DFT results

Ba2OsGaO6 (space group Fm-3m), on the lattice of Sr2OsGaO6
functional: r2SCAN meta-GGA
magnetization M: 0.30 μB/atom

NiFeGaO4 (space group Imma)
functional: PBE+U
magnetization M: 0.43 μB/atom

orthorhombic FeNi (space group Pmm2)
functional: DFT (PBE)
magnetization M: 1.61 μB/atom
lab value: FeNi (alloy, Fm-3m): saturation moment per atom 1.64 μB (magnetic induction)

Cu2CdSnO4 (space group P-3m1), +1.5% biaxial strain in the (0001) plane
functional: DFT (PBEsol)
magnetization M: 0.08 μB/atom

orthorhombic Fe2MnNi5Pt4 (space group Pmm2), under biaxial strain of -2% in the (100) plane
functional: DFT-LDA
magnetization M: 1.12 μB/atom

trigonal ErH2K (space group P-3m1), same cell size and shape as KLaH2
functional: DFT (PBEsol)
magnetization M: 0.63 μB/atom

orthorhombic MnS2 (space group Pnnm), +1.5% strain along the [100] axis, no transverse cell relaxation
functional: DFT (PBEsol)
magnetization M: 0.00 μB/atom

EuNi2As2 (space group I4/mmm), -0.8% biaxial strain in the (001) plane
functional: DFT (PBE)
magnetization M: 1.36 μB/atom

orthorhombic BaO6Ru2Sn (space group Imm2)
functional: DFT (PBE)
magnetization M: 0.22 μB/atom

sarcopside-type Ni3O8P2 (space group P21/c), +1% uniaxial strain parallel to [010]
functional: LAK
magnetization M: 0.46 μB/atom

fcc Co
functional: revPBE
magnetization M: 1.70 μB/atom
lab value: saturation moment per atom 1.7 μB (fcc, bulk phase value)

orthorhombic Ag2GeNiO4 (space group Pmm2), (001)-plane biaxial strain: +2%, cell clamped out of plane
functional: DFT (PBEsol)
magnetization M: 0.06 μB/atom

tetragonal BiS2Si2V (space group P4mm)
functional: DFT (PBE)
magnetization M: 0.16 μB/atom

orthorhombic B2CoNi3 (space group Fmm2)
functional: DFT-LDA
magnetization M: 0.10 μB/atom

tetragonal CrP (space group I4/mmm)
functional: TPSS
magnetization M: 0.00 μB/atom

orthorhombic Mn2O5Sr2 (space group Pbam), AFM, alternating (100) planes
functional: r2SCAN meta-GGA
magnetization M: 0.00 μB/atom

orthorhombic Co3Rh (space group Cmmm)
functional: revPBE
magnetization M: 1.47 μB/atom

hexagonal MoReTe4 (space group P-6m2), under an applied pressure of 3 GPa
functional: DFT (PBE)
magnetization M: 0.14 μB/atom

cubic O6Pb2RuZr (space group Fm-3m)
functional: HSE06 hybrid DFT
magnetization M: 0.20 μB/atom

O3-type CrNaO2, -1% uniaxial strain parallel to [1-100]
functional: DFT-LDA
remark: not the ground state
magnetization M: 0.75 μB/atom

SrPbRu2O6 (space group Pmn21)
functional: HSE06 hybrid DFT
magnetization M: 0.40 μB/atom

La2Co3 (space group Cmce), +2% biaxial strain in the (001) plane
functional: DFT (PBEsol)
magnetization M: 0.40 μB/atom

monoclinic Nb2O8TaV (space group P2/m), -2% uniaxial strain parallel to [100]
functional: DFT (PBE)
remark: doubtful
magnetization M: 0.00 μB/atom

tetragonal AlFe2Mo (space group I4/mmm), under biaxial strain of +1.5% in the (001) plane
functional: DFT (PBEsol)
magnetization M: 0.00 μB/atom